{"compound": "cubic TaCoNiAl", "space_group": "No. 216", "system": "Nb_Ta, on 1 of 8 sublattice sites", "method": "PET-OMat-S (machine-learned potential)", "substitution energy E_sub [eV]": 0.17}
{"compound": "trigonal Ga4NP2As", "space_group": "No. 156", "system": "(11-20) slab, 7.4 Å thick layer", "method": "HSE06 hybrid DFT", "computed minimum direct band gap [eV]": 1.895}
{"compound": "tetragonal Ti4Nb4Zn", "space_group": "No. 139", "system": "(100) slab, 18.7 Å thick layer", "method": "HSE06 hybrid DFT", "vacuum work function [eV]": 3.50}
{"compound": "monoclinic Ca2LaInS4", "space_group": "No. 10", "method": "MS1", "remark": "doubtful: the gap is so narrow that the bands may be inverted", "reciprocal of the direction-averaged inverse hole effective mass [m0]": 0.529}
{"compound": "rhombohedral BiNiF6", "space_group": "No. 148", "system": "Zn_Ni, on 1 of 4 sublattice sites", "method": "DFT (PBEsol)", "remark": "doubtful", "spin polarization near EF [%]": 57.75, "M_tot per cell [Bohr magnetons]": 2}
{"compound": "YAu3", "space_group": "Pmmn", "system": "Zn substituting for Au (site 1 of 2), 1 in 24", "method": "HISS", "DOS near EF (about ±0.4 eV) [states/eV per atom]": 0.297}
{"compound": "tetragonal Pd2CuIn", "space_group": "No. 139", "method": "r2SCAN+SOC", "DOS near EF (about ±0.4 eV) [states/eV per atom]": 0.268}
{"compound": "rhombohedral Ca2BiS", "space_group": "No. 166", "method": "DFT (PBEsol)", "DOS near EF (about ±0.2 eV) [states/eV per atom]": 0.312, "mean Fermi speed [10⁵ m/s]": 6.453}
{"compound": "tetragonal BaNb7O9", "space_group": "No. 123", "system": "Zn_Nb (site 3 of 3), on 1 of 14 sublattice sites", "method": "rev-vdW-DF2", "remark": "doubtful: it includes the strain energy of another functional's geometry", "substitution energy E_sub [eV]": 2.46}
{"compound": "monoclinic CsCrP2S7", "space_group": "No. 5", "system": "Cl_S (site 1 of 4), on 1 of 28 sublattice sites", "method": "r2SCAN meta-GGA", "substitution energy E_sub [eV]": 0.44}
{"compound": "SnSi3", "space_group": "Cm", "method": "r2SCAN meta-GGA", "cell length a [angstrom]": 8.068, "b-axis length [angstrom]": 13.28, "c lattice constant [angstrom]": 4.031}
{"compound": "triclinic ordered Ag2Se0.25Te0.75", "space_group": "No. 1", "system": "V_Ag^{0} (next to 3 Ag, 1 Se and 3 Te), periodic cell with 24 atoms", "method": "HSE06 hybrid DFT", "computed largest energy gap near the Fermi level [eV]": 0.469, "computed HOMO-LUMO gap [eV]": 0.000}
{"compound": "tetragonal ErTiGe", "space_group": "No. 129", "method": "optPBE-vdW", "DOS near EF (about ±0.2 eV) [states/eV per atom]": 3.239, "spin polarization near EF [%]": -73.72, "maximum site-projected spin moment [Bohr magnetons]": 2.485, "experiment": "ordered moment = 8.6 μB (for Er, 2 K, neutron powder diffraction)"}
{"compound": "MgSc3Pt2", "space_group": "Pmc21", "system": "neutral Pt-on-Mg antisite, 24-atom cell", "method": "r2SCAN+D3(BJ)", "DOS near EF (about ±0.4 eV) [states/eV per atom]": 0.726}
{"compound": "trigonal TiVMo2N4", "space_group": "No. 156", "method": "DFT (PBEsol)", "bulk modulus [GPa]": 346}
{"compound": "Zr2TiSn", "space_group": "P4/mmm", "system": "neutral Ti vacancy, 32-atom cell, from the pure elements", "method": "r2SCAN meta-GGA", "formation energy E_f [eV]": 1.27}